* Zn2NI (P63/mmc), at 0.5 GPa: CHGNet 0.3.0 (machine-learned potential) mean atomic volume 17.4 A^3/atom
* Pd2Nb5Hf (No. 71), +2% biaxial strain in (100), no Poisson relaxation: HSE06 hybrid DFT theoretical band gap E_g 0.00 eV
* Al4Co3Pt (No. 123): HSE06 hybrid DFT B_0 203 GPa
* Mg2Zn5STe6 (R3m): PET-OMat-S (machine-learned potential) B_0 40 GPa
* AuBiOSe (No. 67): r2SCAN meta-GGA E_f -0.66 eV per atom
* fluorite-type NiSi2, +1.2% equibiaxial strain in (111): HSE06 hybrid DFT N(E) within ~0.2 eV of E_F 0.243 states/eV per atom, average Fermi velocity 7.553 10⁵ m/s, energy difference ΔE with respect to the unstrained lattice 3.180 meV per atom, half-trace of the in-plane stress tensor (compression negative) 3.484 GPa
* SnBaN2 (No. 122): SOGGA theoretical band gap E_g 1.48 eV
* HgCaC4N4S4 (No. 82): r2SCAN+SOC theoretical band gap E_g 2.73 eV
* In2Al3ZnCa3 (No. 189): r2SCAN meta-GGA N(E) within ~0.2 eV of E_F 0.363 states/eV per atom
* Sn3Ge4C3 (No. 8): r2SCAN meta-GGA density ρ 6.345 g cm⁻³, nearest-neighbor distance averaged over all atoms 2.160 Å, c-axis length 5.161 Å, conventional unit cell angle β 102.7 deg
* NbWTi2Si4 (Pmm2): PET-MAD-S 1.6 (machine-learned potential) mean atomic volume 15.1 A^3/atom
* Ga4PAs2Sb (No. 25): PET-MAD-S 1.6 (machine-learned potential) B_0 62 GPa
* GaAlS2Se (Cm), +2.4% uniaxial strain along [010], other dimensions held: PET-OMAD-S (machine-learned potential) energy difference ΔE with respect to the unstrained lattice 3.843 meV per atom, applied uniaxial stress (σ > 0 for tension) 2.216 GPa
* IrZr2 (No. 140): PET-MAD-S 1.6 (machine-learned potential) E_f -0.73 eV per atom
* rhombohedral perovskite NbKO3, +2% equibiaxial strain in (11-20): AM05 mean atomic volume 13.6 A^3/atom [lab value: unstrained NbKO3 (P4mm): volume 12.98 Å³/atom (diffraction)]
* CuNiAg2 (No. 123): DFT (PBEsol) mean ρ_0 × λ over crystal directions 8.477 10⁻¹⁶ Ω m², product of resistivity and electron mean free path in the ab plane 8.030 10⁻¹⁶ Ω m², ρ × λ parallel to the c axis 9.541 10⁻¹⁶ Ω m², VRH Poisson's ratio 0.364, longitudinal wave velocity of the polycrystalline aggregate 4.537 km s⁻¹, isotropic aggregate V_S 2.097 km s⁻¹